First-principles data

CuFePt2F12 [P-1] was studied in DFT (PBEsol), where its average volume per atom equals 12.2 Å3/atom.
Within PBE+D3(BJ), W2MoReTe8 [Pm] (uniaxial strain ∥ [100]: +0.8%) is found to have an average volume per atom of 24.6 Å3/atom.
FeCo2Ni3 [C2/m] (at 20 GPa) was studied in EAM (force field), where its average volume per atom equals 10.1 Å3/atom.
Within MACE-MPA-0 (machine-learned potential), ScCu2GaO4 [P-3m1] (uniaxial strain ∥ [0001]: -0.8%) is found to have an average volume per atom of 12.4 Å3/atom.
Within PET-OMat-S (machine-learned potential), Sr2TiRuO6 [P4/mmm] (at a pressure of 4.5 GPa) is found to have an average volume per atom of 12.0 Å3/atom.
Within DFT (PBE), ordered MgPbTe0.5Se1.5 [R3m] is found to have an average volume per atom of 36.1 Å3/atom.
Within DFT (PBEsol), CdHfO2Se [P4/mmm] is found to have an average volume per atom of 17.6 Å3/atom.
Within PET-OMat-S+D3(BJ) (machine-learned potential), SnZrS2Se2 [P-3m1] is found to have an average volume per atom of 23.4 Å3/atom.
SnSi4C3Ge2 [P3m1] was studied in DFT (r2SCAN), where its average volume per atom equals 14.7 Å3/atom.
Within PET-OMat-S+D3(BJ) (machine-learned potential), Cs4MnAs2Cl12 [R-3m] (-1.5% uniaxial strain along [1-100]) is found to have an average volume per atom of 29.1 Å3/atom.
Within DFT (PBEsol), TaNbRu5Pt [Pmm2] is found to have an average volume per atom of 14.5 Å3/atom.
In the lab, MoP (P-6m2) shows a volume of 14.35 Å³/atom (diffraction). WC-type molybdenum phosphide was studied in SevenNet-0 (machine-learned potential), where its average volume per atom equals 14.6 Å3/atom.
As measured, unstrained SiC (R3m) has a volume of 10.33 Å³/atom (diffraction). Within Vashishta (force field), 4H-silicon carbide [P63mc] (under biaxial strain of +3% in the (0001) plane) is found to have an average volume per atom of 10.7 Å3/atom.
Within PBE+U, Pd2VO4 [P42/mbc] is found to have an average volume per atom of 15.1 Å3/atom.
Within DFT (PBE), VAl5 [R-3c] is found to have an average volume per atom of 15.4 Å3/atom.
CaCuO2 [P4/mmm] was studied in SevenNet-0 (machine-learned potential), where its average volume per atom equals 12.0 Å3/atom.
Within DFT (PBEsol), CuAu-ordered In0.5Ga0.5Sb [P-4m2] is found to have an average volume per atom of 31.5 Å3/atom.
When unstrained C (Fd-3m) is measured, the volume is 5.67 Å³/atom (diffraction). carbon [Fd-3m] (under biaxial strain of +2.4% in the (001) plane) was studied in LCBOP (force field), where its average volume per atom equals 5.9 Å3/atom.
ordered WGe0.8Si1.2 [Cm] (under biaxial strain of +2% in the (001) plane) was studied in DFT (PBEsol), where its average volume per atom equals 14.4 Å3/atom.
Within PET-OMat-S (machine-learned potential), NbMo2CN2 [P-6m2] (under biaxial strain of -1% in the (11-20) plane) is found to have an average volume per atom of 10.4 Å3/atom.
Gd4Ti3O12 [R-3] was studied in PBE+U, where its average volume per atom equals 11.8 Å3/atom.
As measured, AgSbS2 (C2/c) has a volume of 23.17 Å³/atom (diffraction). monoclinic silver antimony sulfide [C2/c] was studied in DFT (PBE), where its average volume per atom equals 24.7 Å3/atom.
In the lab, VNi3 (I4/mmm) shows a volume of 11.31 Å³/atom (diffraction). Within DFT (PBE), D022 VNi3 is found to have an average volume per atom of 11.2 Å3/atom.
Within PET-OMAD-S (machine-learned potential), TaMoN2 [Imm2] (+1.2% uniaxial strain along [010]) is found to have an average volume per atom of 10.3 Å3/atom.